Calculations on Mo1 Nb2 Zr1 (space group Cmmm, #65) with DFT (PBEsol) yield a c-axis lattice parameter of 6.895 angstrom, a density of 8.637 g/cm3, an average nearest-neighbor distance of 2.807 angstrom and an average distance d_avg from Zr to the 14 nearest atoms of 3.112 angstrom.

With r2SCAN meta-GGA, we obtain for Au2 Ba2 In1 (space group Immm, #71) (remark: doubtful: two programs disagree under PBEsol) a c-axis lattice parameter of 9.765 angstrom.

Calculations on Se1 Te1 Y2 (space group R3m, #160) (+0.75% uniaxial strain along [11-20]) with r2SCAN meta-GGA yield a c-axis lattice parameter of 21.74 angstrom, a density of 5.983 g/cm3, an average nearest-neighbor distance of 2.912 angstrom, a minimum distance from Y to its nearest neighbors of 2.822 angstrom, a distance from Y to its farthest first-shell neighbor of 3.154 angstrom and an avg. transverse strain εT of -0.212 %.

With r2SCAN meta-GGA, we obtain for Au1 K1 Se2 (space group P4/mbm, #127) (-1% biaxial strain in the (100) plane) a c-axis lattice parameter of 3.657 angstrom, a density of 5.924 g/cm3, an average nearest-neighbor distance of 2.728 angstrom, a minimum distance from K to its nearest neighbors of 3.453 angstrom, a distance from K to its farthest first-shell neighbor of 3.922 angstrom and a strain perpendicular to the (100) plane of 0.868 %. Measurements on unstrained Au1 K1 Se2 (P4/mbm) find a = 7.699, c = 3.665 Å (diffraction).

Calculations on cinnabar cadmium(II) telluride (+1.2% biaxial strain in the (10-10) plane) with DFT (PBEsol) yield a c-axis lattice parameter of 10.39 angstrom, a density of 6.504 g/cm3, an average nearest-neighbor distance of 2.842 angstrom, a minimum distance from Cd to its nearest neighbors of 2.841 angstrom, a distance from Cd to its farthest first-shell neighbor of 2.857 angstrom and a strain perpendicular to the (10-10) plane of -1.280 %. When unstrained CdTe (F-43m) is measured, the density is 5.9 g/cm³ (298 K).

With r2SCAN+D3(BJ), we obtain for 4Hb-tantalum disulphide (-0.75% biaxial strain in the (11-20) plane) a c-axis lattice parameter of 23.59 angstrom, a density of 7.173 g/cm3, an average nearest-neighbor distance of 2.458 angstrom, a minimum distance from S to its nearest neighbors of 2.454 angstrom, a distance from S to its farthest first-shell neighbor of 2.468 angstrom and a strain perpendicular to the (11-20) plane of 0.254 %. In the lab, unstrained TaS2 (4Hb, P63/mmc) shows a = 3.332, c = 23.62 Å. In the lab, unstrained TaS2 (phase not stated) shows a density of 6.86 g/cm³.

With HSE06 hybrid DFT, we obtain for Au3 Rb1 Si1 (space group R3m, #160) (+1% biaxial strain in the (11-20) plane) a c-axis lattice parameter of 8.832 angstrom, a density of 9.761 g/cm3, an average nearest-neighbor distance of 2.643 angstrom, a minimum distance from Si to its nearest neighbors of 2.446 angstrom, a distance from Si to its farthest first-shell neighbor of 2.653 angstrom and a strain perpendicular to the (11-20) plane of -0.844 %.

With r2SCAN meta-GGA, we obtain for LiAuF4 (space group C2/m) (remark: doubtful: two programs disagree under PBEsol) a c-axis lattice parameter of 3.481 angstrom.

With r2SCAN meta-GGA, we obtain for magnesium germanium nitride (space group R-3m, #166) (+1.5% biaxial strain in the (10-10) plane) a c-axis lattice parameter of 15.09 angstrom, a density of 5.388 g/cm3, an average nearest-neighbor distance of 2.065 angstrom, a minimum distance from Ge to its nearest neighbors of 2.021 angstrom, a distance from Ge to its farthest first-shell neighbor of 2.062 angstrom and a strain perpendicular to the (10-10) plane of -0.581 %. Measurements on unstrained MgGeN2 (Pna21) find a density of 4.41 g/cm³ (X-ray density, X-ray powder diffraction).

With r2SCAN meta-GGA, we obtain for wurtzite beryllium monoxide (+1% biaxial strain in the (10-10) plane) a c-axis lattice parameter of 4.414 angstrom, a density of 2.986 g/cm3, an average nearest-neighbor distance of 1.644 angstrom, a minimum distance from Be to its nearest neighbors of 1.644 angstrom, a distance from Be to its farthest first-shell neighbor of 1.665 angstrom and a strain perpendicular to the (10-10) plane of -0.448 %. As measured, unstrained BeO (P63mc) has a density of 3000 kg/m³ (300 K). As measured, unstrained BeO (wurtzite, P63mc) has a = 2.698, c = 4.379 Å.

With r2SCAN meta-GGA, we obtain for Cu1 Hg1 Na1 Se4 Sn1 (space group I-4, #82) (-2.4% biaxial strain in the (110) plane) a c-axis lattice parameter of 12.42 angstrom, a density of 5.604 g/cm3, an average nearest-neighbor distance of 2.504 angstrom, a minimum distance from Hg to its nearest neighbors of 2.668 angstrom, a distance from Hg to its farthest first-shell neighbor of 2.671 angstrom and a strain perpendicular to the (110) plane of 2.389 %.

With r2SCAN meta-GGA, we obtain for Nb1 Ru1 Ta2 (space group P4/mmm, #123) (-2.25% biaxial strain in the (100) plane) a c-axis lattice parameter of 3.137 angstrom, a density of 14.17 g/cm3, an average nearest-neighbor distance of 2.723 angstrom, a minimum distance from Ru to its nearest neighbors of 2.723 angstrom, a distance from Ru to its farthest first-shell neighbor of 2.811 angstrom and a strain perpendicular to the (100) plane of 2.391 %.

With r2SCAN meta-GGA, we obtain for 2H-BaNiO3 (space group P63/mmc) (-0.75% biaxial strain in the (10-10) plane) a c-axis lattice parameter of 4.743 angstrom, a density of 6.200 g/cm3, an average nearest-neighbor distance of 2.053 angstrom, a minimum distance from Ba to its nearest neighbors of 2.811 angstrom, a distance from Ba to its farthest first-shell neighbor of 3.000 angstrom and a strain perpendicular to the (10-10) plane of 0.458 %. In experiments on unstrained BaNiO3 (hexagonal BaNiO3 type, P63/mmc), c = 4.832 Å (hexagonal indexing of powder pattern uncertain).

With r2SCAN meta-GGA, we obtain for C2 Hf1 Mo1 W1 (space group R3m, #160) (remark: doubtful: two programs disagree under PBEsol) a c-axis lattice parameter of 21.96 angstrom.

Calculations on Al1 C1 W2 (space group P63/mmc, #194) (-1.5% biaxial strain in the (10-10) plane) with r2SCAN meta-GGA yield a c-axis lattice parameter of 13.47 angstrom, a density of 13.04 g/cm3, an average nearest-neighbor distance of 2.268 angstrom, a minimum distance from Al to its nearest neighbors of 2.740 angstrom, a distance from Al to its farthest first-shell neighbor of 3.002 angstrom and a strain perpendicular to the (10-10) plane of 1.377 %.

Calculations on Al2TeSe4 (space group I4/m) (-3% uniaxial strain along [110]) with r2SCAN meta-GGA yield a c-axis lattice parameter of 6.400 angstrom, a density of 4.487 g/cm3, an average nearest-neighbor distance of 2.473 angstrom, a minimum distance from Te to its nearest neighbors of 2.832 angstrom, a distance from Te to its farthest first-shell neighbor of 2.837 angstrom and an avg. transverse strain εT of 0.343 %.